RuCo5 (C2/m) (-1% biaxial strain in the (100) plane) was studied in GGA-PBEsol, where its lattice constant a equals 12.96 Å, its lattice constant b equals 2.468 Å, its lattice constant c equals 4.281 Å, its density equals 10.17 g/cm³, its mean distance to the nearest neighbour equals 2.437 Å and its shortest distance from Co to its first shell of neighbours equals 2.414 Å.
orthorhombic perovskite TiBaO3 (at 2.5 GPa) was studied in GGA-PBEsol, where its lattice constant a equals 3.944 Å, its lattice constant b equals 5.614 Å, its lattice constant c equals 5.624 Å, its density equals 6.221 g/cm³, its mean distance to the nearest neighbour equals 2.076 Å and its shortest distance from Ba to its first shell of neighbours equals 2.748 Å. Measurements on TiBaO3 (Amm2) find a = 3.99, b = 5.669, c = 5.682 Å (diffraction, on the paper's own axes). Measurements on TiBaO3 (phase not stated) at ambient pressure find a density of 6.02 g/cm³ (with 0.45 wt% Fe2O3).
Zn4As2Se (P-6m2) was studied in revTPSS (remark: doubtful: it includes the strain energy of another functional's geometry), where its formation energy equals -0.1 eV per atom.
B3N2P (Imm2) was studied in r²SCAN (remark: doubtful), where its hole mass (harmonic mean over directions) equals 0.354 m_e.
ReMoS2Te2 (Pm) was studied in PBE+D3(BJ), where its formation energy equals -0.4 eV per atom.
Within r²SCAN+rVV10, Ge2SbInS5 (P3m1) is found to have an elastic constant C44 of 18.82 GPa and a Poisson's ratio (Hill average) of 0.291.
GaYBa2Te5 (Cmc21) (-1.2% uniaxial strain along [001]) was studied in DFT-LDA, where its lattice constant a equals 4.431 Å, its lattice constant b equals 19.93 Å, its lattice constant c equals 13.57 Å, its density equals 5.934 g/cm³, its mean distance to the nearest neighbour equals 2.907 Å and its shortest distance from Ga to its first shell of neighbours equals 2.575 Å. Experiment gives GaYBa2Te5 (Cmc21) a = 4.441, b = 20.035, c = 14.053 Å (153 K, diffraction, on the paper's own axes).
InScN2 (P3m1) was studied in DFT-LDA, where its lowest optical phonon at the zone centre (negative if imaginary) equals 123.4 cm⁻¹, its mean electronic relative permittivity equals 6.822 and its long-wavelength refractive index (mean over directions) equals 2.612.